Simulation summary

ScAl2N3 (P-6m2), +1.5% uniaxial strain along [1-100] / DFT-PBEsol / calculated bandgap energy 2.32 eV
hexagonal HgS (#186) / HISS+SOC / calculated bandgap energy 0.78 eV [measured: HgS (phase not stated): band gap 2.0 eV (pigment vermilion)]
CdMg4S4Se (I-4m2), -4.5% biaxial strain in the (110) plane, other dimensions held / DD-r2SCANH / calculated bandgap energy 4.90 eV
trigonal InGeSbI6 (#149) / vdW-DF2 / calculated bandgap energy 1.14 eV
rhombohedral Pt2Au3 (#166), (0001) in-plane biaxial strain of -2% / DFT (LDA) / calculated bandgap energy 0.00 eV
LiO (P-62m) / rSCAN / calculated bandgap energy 2.47 eV [measured: LiO (P63/mmc): optical gap 3.0 eV (powder, 295 K, UV/Vis diffuse reflectance)]
tetragonal ordered AlP0.8Sb0.2 (#82) / r2SCAN+D4 / calculated bandgap energy 1.71 eV
Sn3Si5Ge8 (R3m) / DFT (LDA) / calculated bandgap energy 0.00 eV
BeAg2TiO4 (I-42m) / DD-RSH-CAM / calculated bandgap energy 3.83 eV
NiAs-type MgSe / DFT-r2SCAN / calculated bandgap energy 3.11 eV [measured: MgSe (zincblende, F-43m): band gap 4.0 eV]
wurtzite-kesterite Cu2ZnSiS4, uniaxial strain ε = -2% along [100] / DD-RSH-CAM / calculated bandgap energy 3.75 eV [measured: unstrained Cu2ZnSiS4 (orthorhombic, wurtzite-derived, Pmn21): band gap 3.04 eV]
NbWSSe3 (P3m1), +1.6% biaxial strain in the (0001) plane, other dimensions held / HSE06+D3(BJ) / calculated bandgap energy 0.00 eV
tetragonal PtLiZn (#107) / DFT-PBEsol / calculated bandgap energy 0.00 eV
orthorhombic Ni2SeO (#69) / DFT-r2SCAN / calculated bandgap energy 0.00 eV
tetragonal PtAg2Cu4 (#139) / DFT-HSE06 / calculated bandgap energy 0.00 eV
rhombohedral In2S3 (#166) / DFT-HSE06 / calculated bandgap energy 1.45 eV [measured: In2S3 (β, I41/amd): band gap 2.1 eV (indirect)]
cubic Pt6ZnSb (#225) / r2SCAN+SOC / calculated bandgap energy 0.00 eV
monoclinic MoV2N (#12) / mBEEF / calculated bandgap energy 0.00 eV
orthorhombic ordered Hf0.5Ti2.5In (#65) / DFT-HSE06 / calculated bandgap energy 0.00 eV
rutile GeO2, (110) in-plane biaxial strain of -1% / DFT-HSE06 / calculated bandgap energy 3.97 eV [measured: unstrained GeO2 (rutile, P42/mnm): band gap 4.68 eV]
cubic Au3TaSe4 (#215) / DFT-HSE06 / calculated bandgap energy 1.17 eV
Cd5HgS6 (P3m1) / TASK / calculated bandgap energy 1.81 eV
orthorhombic InSbTe3 (#36) / r2SCAN+D3(BJ)-ATM / calculated bandgap energy 0.25 eV
trigonal NaLaSe2 (#164) / DFT-HSE06 / calculated bandgap energy 2.91 eV